Computed values

| Formula | Symmetry | Case | Method | Remark | Result | experiment |
|---|---|---|---|---|---|---|
| Sc4As2PSe | P4/mmm, #123 | - | PET-OMat-S (machine-learned potential) | - | arithmetic mean of the Voigt and Reuss shear moduli 55.72 GPa; aggregate Young's modulus Y (VRH) 138.0 GPa; single-crystal elastic constant C11 203.9 GPa; single-crystal elastic constant C12 30.19 GPa; single-crystal elastic constant C13 30.15 GPa; single-crystal elastic constant C33 203.2 GPa | - |
| ordered Sr0.8Ba0.2O | I4/m, #87 | - | r2SCAN meta-GGA | - | volume 18.1 Å³ per atom | - |
| C12H24N2S2 | P-1, #2 | at 1.5 GPa | r2SCAN+rVV10 | - | volume 7.9 Å³ per atom | - |
| ordered Si0.5Sn0.5 | P63mc, #186 | - | DFT (PBEsol) | without LO-TO splitting | top zone-centre optical mode 343 cm⁻¹ | - |
| CaWAs3 | C2/m, #12 | on the lattice of BaWAs3 | DFT (PBEsol) | - | density of states within about 0.2 eV of the Fermi energy 0.480 states/eV per atom | - |
| Ti7Bi | I4/mmm | +1.5% biaxial strain in the (110) plane | DFT (PBEsol) | - | ΔE vs. the undeformed cell 5.593 meV per atom; average in-plane stress (σxx + σyy)/2 (tensile > 0) 3.463 GPa | - |
| C28H24N2O4S4 | P-1, #2 | - | HSE06+D3(BJ) | doubtful: the cell isn't fully relaxed | CBM effective mass 2.28 mₑ | - |
| Sr2Li2TiSe5 | C2/m, #12 | - | SevenNet-l3i5 (machine-learned potential) | - | volume 24.3 Å³ per atom | - |
| BaCdPCl | R3m, #160 | on the lattice of BaSrPCl | r2SCAN meta-GGA | - | calculated energy band gap 1.40 eV | - |
| In2O3 | C2/m, #12 | - | MS2 | - | calculated energy band gap 0.75 eV | In2O3 (Ia-3): band gap 2.62 eV (single crystal, indirect forbidden, optical absorption) |
| B1 GaAs | - | - | r2SCAN meta-GGA | - | density 6.344 g/cm^3; mean nearest-neighbor separation 2.665 Å; unit-cell edge length a 5.330 Å; average of the 6 shortest interatomic distances from the As site 2.665 Å | GaAs (F-43m): density 5.32 g/cm³ (semi-insulating) |
| Ti3V3C4 | P3m1, #156 | - | DFT-LDA | - | density of states within about 0.2 eV of the Fermi energy 0.579 states/eV per atom; degree of spin polarisation around EF 5.11 %; largest local spin magnetic moment μ_spin 0.455 μ_B | - |
| ZnIn5 | Cmmm | - | HSE06 hybrid DFT | - | density of states within about 0.2 eV of the Fermi energy 0.416 states/eV per atom | - |
| Ru3CuGa4 | R-3m, #166 | at 12 GPa | DFT (PBEsol) | - | density of states within about 0.2 eV of the Fermi energy 0.247 states/eV per atom | - |
| Ca3Mg | Cmcm | - | r2SCAN meta-GGA | - | volume 38.3 Å³ per atom | - |
| ordered Sn0.2Ge0.8Se0.6Te0.4 | I4mm, #107 | - | r2SCAN meta-GGA | - | ΔHf -0.13 eV atom⁻¹ | - |
| Ti4RuPd | P4/mmm | - | DFT (PBEsol) | - | ΔHf -0.50 eV atom⁻¹ | - |
| HfTaNb2Ni4Si8 | I4mm, #107 | spins ferromagnetic | r2SCAN meta-GGA | - | magnetic moment per atom 0.15 μB/atom | - |
| ZrTi2Pd5 | Imm2, #44 | - | r2SCAN+D3(BJ) | - | volume 15.8 Å³ per atom | - |
| hexagonal Mn3Sn | P63/mmc | - | PBEsol+SOC | - | density of states within about 0.2 eV of the Fermi energy 0.850 states/eV per atom; largest local spin magnetic moment μ_spin 3.203 μ_B; max. abs. orbital moment on a single atom 0.010 μ_B | ordered moment 3 μB (hexagonal, AB-stacked breathing kagome, for Mn, neutron diffraction) |
| Cd2Hg4S3Se3 | P3m1 | - | DFT (PBEsol) | - | single-crystal elastic constant C44 12.72 GPa; polycrystalline Poisson's ratio ν (Hill average) 0.375; aggregate compressional wave velocity VP 3.290 km/s; transverse wave speed cT in a polycrystalline solid 1.473 km/s; elastic-constant Debye temperature TD 164.9 K | - |
| MoAu5 | P2/m, #10 | -1.6% biaxial strain in the (001) plane | r2SCAN meta-GGA | - | density of states within about 0.4 eV of the Fermi energy 0.501 states/eV per atom; largest local spin magnetic moment μ_spin 2.321 μ_B | - |
| C16H8Te3 | P212121 | - | HSE06+D3(BJ) | doubtful: it includes the strain energy of another functional's geometry | ΔHf 0.23 eV atom⁻¹ | - |
| Co7Al | Fm-3m, #225 | - | MEAM (force field) | - | arithmetic mean of the Voigt and Reuss shear moduli 71.10 GPa; aggregate Young's modulus Y (VRH) 191.1 GPa; single-crystal elastic constant C11 257.5 GPa; single-crystal elastic constant C12 177.7 GPa; single-crystal elastic constant C44 104.6 GPa; polycrystalline Poisson's ratio ν (Hill average) 0.344 | - |